Simulation summary

r2SCANh predicts that Pb7O4(BO3)Br3 in C2/c, #15 has a theoretical energy gap of 2.92 eV.
DFT-PBE predicts that ZnS2 in Pa-3 has a cell volume per atom of 18.0 Å3/atom.
optB88-vdW gives K2CuNbS4 in Fddd, #70 a lattice parameter a of 5.565 angstrom, a lattice parameter b of 12.995 angstrom and a cell parameter along the c axis of 22.889 angstrom. Experiment gives it a = 5.585, b = 13.132, c = 23.126 Å (diffraction, on the paper's own axes).
DFT-HSE06 predicts that grossite (monocalcium dialuminate) has a formation energy per atom of -3.17 eV per atom. In experiments on CaAl4O7 (C2/c), the formation enthalpy is -4025.8 kJ/mol (298 K).
G₀W₀@r2SCAN, plus r2SCAN's shift by spin-orbit coupling predicts that wulfenite (lead molybdenum oxide) (structure from r2SCAN relaxation) has a theoretical energy gap of 4.25 eV.
DFT-HSE06 gives rock-salt samarium(II) telluride (4f states included as valence states) a theoretical energy gap of 0.41 eV. In the lab, SmTe (Fm-3m) shows a band gap of 0.63 eV (cubic, 4f-5d transition).
BEEF-vdW, with its ensemble's spread gives Heusler Fe2VSn a formation energy per atom of 0.00 eV per atom.
r2SCAN+D3 gives cobalt diphosphide in P21/c, #14 a lattice parameter a of 5.490 angstrom, a lattice parameter b of 5.496 angstrom, a cell parameter along the c axis of 5.559 angstrom and a unit cell parameter beta of 114.47 °. In experiments on it, a = 5.55, b = 5.54, c = 5.61 Å (powder, on the paper's own axes).
rVV10 gives L12 TaRh3 a lattice parameter a of 3.924 angstrom. When it is measured, a = 3.86 Å (L1_2).
MS2 gives K2ZnSn2Se6 in P4/ncc, #130 a formation energy per atom of -0.76 eV per atom.
r2SCAN+D3 predicts that aluminum chloride oxide in Pmmn, #59 has a theoretical lowest direct bandgap of 6.98 eV.
optB88-vdW gives cubic perovskite potassium trifluoronickelate a C33 of 158 GPa, a C44 of 35.5 GPa and a C66 of 35.5 GPa.
DFT-r2SCAN gives AlB2-type scandium diboride in P6/mmm, #191 an energy of cohesion of 6.36 eV per atom.
r2SCAN+D3 gives tetragonal rutile tin(IV) oxide a lattice parameter a of 4.747 angstrom and a cell parameter along the c axis of 3.196 angstrom. Experimentally, SnO2 (P42/mnm) has a = 4.7, c = 3.2 Å (rutile).
PET-OMat (a learned potential that was trained on PBE), at its own relaxed structure and not DFT's gives ReSi in P213 a formation energy per atom of -0.27 eV per atom. Experimentally, it has a formation enthalpy of -42.6 kJ/mol, or -0.221 eV/atom (298 K).
HSEsol gives Heusler Cu2MnIn a lattice parameter a of 6.189 angstrom. When it is measured, a = 6.21 Å (L2_1 Heusler).
PBE+D3 gives Lu5Si3 in P63/mcm a formation energy per atom of -0.74 eV per atom.
PBE+D3 predicts that tricopper nitride in Pm-3m, #221 (remark: without LO-TO splitting) has a highest optical phonon frequency at Γ of 668 cm-1. Measurements on Cu3N (cubic anti-ReO3, Pm-3m) find a highest zone-centre phonon of 629.1 cm⁻¹ (film, FTIR reflectivity and transmissivity).
vdW-DF2 gives hexagonal magnesium diboride a cell volume per atom of 9.8 Å3/atom. Experimentally, it has a volume of 9.68 Å³/atom (diffraction).
HISS predicts that PbCl2-type tin dichloride (r2SCAN+rVV10 optimized structure) has a theoretical energy gap of 4.25 eV. Experimentally, SnCl2 (Pnma) has a band gap of 3.9 eV.
DFT-PBE gives GdRh2Si2 in I4/mmm a spin moment of gadolinium of 7.02 μB.
BLYP gives xenotime holmium(III) phosphate a C33 of 346 GPa, a C44 of 70.2 GPa and a C66 of 20.8 GPa.
DFT-HSE06 predicts that Eu3Sb4S9 in Pnma has a formation energy per atom of -1.05 eV per atom.
PBE, Reuss's bound, as under hydrostatic pressure gives orthorhombic potassium cyanide in Pmmn, #59 a bulk elastic modulus of 15 GPa. When KCN (NaCl type, Fm-3m) is measured, the bulk modulus is 14.3 GPa.
vdW-DF3-opt2 gives CrBr3 in R-3 a spin moment of chromium of 2.78 μB. When it is measured, the ordered moment is 2.83 μB (rhombohedral BiI3 type, for Cr, polarized neutron diffraction).
vdW-DF2 predicts that KAg2PS4 in I-42m, #121 has a theoretical lowest direct bandgap of 1.70 eV.
r2SCAN's gap plus its shift to 300 K, by r2SCAN's harmonic phonons, and in part a learned potential's expansion of a structure that it relaxed and DFT didn't gives inverse spinel magnesium thioindate in Imma, #74 (structure from r2SCAN relaxation) a theoretical energy gap of 1.21 eV.
PBEsol, harmonic, on the crystal relaxed again in that gives EuPd2Si2 in I4/mmm, #139 (remark: without LO-TO splitting) a highest optical phonon frequency at Γ of 378 cm-1. As measured, it has a highest zone-centre phonon of 339 cm⁻¹ (tetragonal ThCr2Si2-type, single crystal, 300 K, Raman scattering).
SCAN predicts that Pr2Te4O11 in C2/c, #15 has a lattice parameter a of 12.716 angstrom, a lattice parameter b of 5.253 angstrom, a cell parameter along the c axis of 16.405 angstrom and a unit cell parameter beta of 105.61 °.
DFT-PBE gives MnPd in Pm-3m, #221 a cell volume per atom of 14.6 Å3/atom. Measurements on it find a volume of 15.63 Å³/atom (diffraction).
PBE0 gives BaSm2Ti4O12 in Pm, #6 a cell volume per atom of 12.1 Å3/atom.
HSE06, corrected for spin-orbit coupling predicts that KY(TeO3)2 in Pnma, #62 has a theoretical lowest direct bandgap of 4.42 eV.